Calculated properties

rhombohedral Bi2Te3 (space group R-3m); PBE; longitudinal speed of sound 1.97 km/s; transverse speed of sound 1.21 km/s; Debye temperature 108 K; vs observed: longitudinal speed of sound = 2600 m/s (bulk reference value), transverse speed of sound = 1.55 km/s (polycrystal, 300 K, resonant ultrasound), Debye temperature = 165 K (from elastic constants, ultrasound)
BaMn2As2 (space group I4/mmm); vdW-DF-cx; longitudinal speed of sound 4.02 km/s; transverse speed of sound 2.36 km/s; Debye temperature 280 K; vs observed: Debye temperature = 246 K (tetragonal ThCr2Si2-type, calorimetric, low-temperature heat capacity)
A15 Nb3Ir; MS2; longitudinal speed of sound 5.77 km/s; transverse speed of sound 3.09 km/s; Debye temperature 397 K; vs observed: Debye temperature = 409 K (A15)
rock-salt KBr (space group Fm-3m); PBE; longitudinal speed of sound 3.00 km/s; transverse speed of sound 1.69 km/s; Debye temperature 164 K; vs observed: longitudinal speed of sound = 3.032 km/s (NaCl structure, polycrystal, derived from elastic constants and density, VRH average), transverse speed of sound = 1.696 km/s (rock salt, single crystal, 300 K, Hill average of single-crystal constants, ultrasonic pulse), Debye temperature = 174 K (calorimetric, limit T to 0 K)
Ni3Sn-type Sc3In; MS2; longitudinal speed of sound 5.30 km/s; transverse speed of sound 3.13 km/s; Debye temperature 363 K; vs observed: Debye temperature = 343 K (from elastic constants, sound velocity)
Cr2AlC MAX phase; PBE; longitudinal speed of sound 8.13 km/s; transverse speed of sound 4.97 km/s; Debye temperature 732 K; vs observed: longitudinal speed of sound = 7550 m/s (211 MAX phase), transverse speed of sound = 4770 m/s (211 MAX phase), Debye temperature = 648 K (211 MAX phase, calorimetric)
B1 RbBr; BLYP; longitudinal speed of sound 2.48 km/s; transverse speed of sound 1.41 km/s; Debye temperature 129 K; vs observed: longitudinal speed of sound = 2.58 km/s (298 K), transverse speed of sound = 1.403 km/s (isotropic speed), Debye temperature = 131 K (calorimetric, limit T to 0 K)
tetragonal TlSe; r2SCAN; longitudinal speed of sound 2.34 km/s; transverse speed of sound 1.26 km/s; Debye temperature 134 K; vs observed: Debye temperature = 180 K (tetragonal)
half-Heusler LuPtBi; r2SCAN+D4; longitudinal speed of sound 3.57 km/s; transverse speed of sound 1.89 km/s; Debye temperature 218 K; vs observed: Debye temperature = 190 K (cubic half-Heusler, calorimetric, specific heat)
PtHg (space group P4/mmm); r2SCAN+D4; longitudinal speed of sound 3.44 km/s; transverse speed of sound 1.44 km/s; Debye temperature 186 K; vs observed: PtHg (tetragonal, P4/mmm): Debye temperature = 206 K (from recoil-free fraction, in two-phase PtHg/Hg2Pt sample, 199Hg Mössbauer spectroscopy)
orthorhombic CaMgSi (space group Pnma); BEEF-vdW; longitudinal speed of sound 6.81 km/s; transverse speed of sound 4.27 km/s; Debye temperature 491 K
PdPb2 (space group I4/mcm); AM05; longitudinal speed of sound 2.93 km/s; transverse speed of sound 1.33 km/s; Debye temperature 156 K; vs observed: Debye temperature = 152 K (calorimetric, low-temperature specific heat)
orthorhombic SmCrO3; BEEF-vdW; longitudinal speed of sound 6.41 km/s; transverse speed of sound 3.54 km/s; Debye temperature 516 K
β-pyrochlore KOs2O6; PBEsol; longitudinal speed of sound 6.11 km/s; transverse speed of sound 3.55 km/s; Debye temperature 482 K; vs observed: Debye temperature = 280 K (β-pyrochlore)
spinel MnCr2S4 (space group Fd-3m); PBE+U; longitudinal speed of sound 5.87 km/s; transverse speed of sound 3.00 km/s; Debye temperature 370 K
tephroite (Mn2SiO4); AM05; longitudinal speed of sound 6.47 km/s; transverse speed of sound 3.15 km/s; Debye temperature 464 K; vs observed: longitudinal speed of sound = 6.988 km/s (olivine, single crystal, 298 K, Hill average of single-crystal constants, resonance), transverse speed of sound = 3.634 km/s (300 K, isotropic average, from elastic constants), Debye temperature = 535 K (300 K, from elastic constants, derived from measured elastic moduli at T)